Simulation summary

In experiments on BaS (Fm-3m), the band gap is 3.88 eV. At the DD-r²SCANH level, hexagonal BaS [P6₃/mmc] shows a calculated band gap of 3.45 eV.
According to PBEsol, AlB3As4 [R3m] (at 20 GPa) has a volume of 13.5 Å³ per atom.
At the r2SCAN level, Y2ZrRh3 [P-3m1] shows a lattice constant a of 4.745 Å, a lattice constant c of 5.904 Å, a density of 8.335 g/cm³ and a mean distance to the nearest neighbour of 2.839 Å.
According to r2SCAN, monoclinic Cd₂Hg₂ZnSe₅ [Cm] (remark: without LO-TO splitting) has a highest zone-center phonon of 206 cm⁻¹.
At the PBEsol level, orthorhombic MgSiPAs [I2₁2₁2₁] shows a bulk modulus of 68 GPa.
According to PBEsol, monoclinic PbSnSTe [P2/m] has a shear modulus (Hill average) of 29.21 GPa, a Young's modulus (Hill average) of 73.93 GPa, a highest zone-centre vibration of the computed cell of 183.9 cm⁻¹, a Poisson's ratio (Hill average) of 0.266, a longitudinal speed of sound in a polycrystal of 3.580 km/s and a transverse speed of sound in a polycrystal of 2.023 km/s.
Experiment gives unstrained GaS (P63/mmc) a = 3.587, c = 15.492 Å (quoted experimental value). Experiment gives unstrained GaS (hexagonal (lamellar), P63/mmc) a density of 3.86 g/cm³. According to r²SCAN+D3(BJ), β-GaS [P6₃/mmc] (uniaxial [0001] strain of -2.25%) has a lattice constant a of 3.584 Å, a lattice constant c of 15.14 Å, a density of 4.016 g/cm³, a mean distance to the nearest neighbour of 2.325 Å, a shortest distance from Ga to its first shell of neighbours of 2.325 Å and a longest distance from Ga to its first shell of neighbours of 2.428 Å.
According to HSE06, cubic ZrPtGe [F4̄3m] (-1.5% isotropic strain within the (001) plane) has a calculated band gap of 1.53 eV.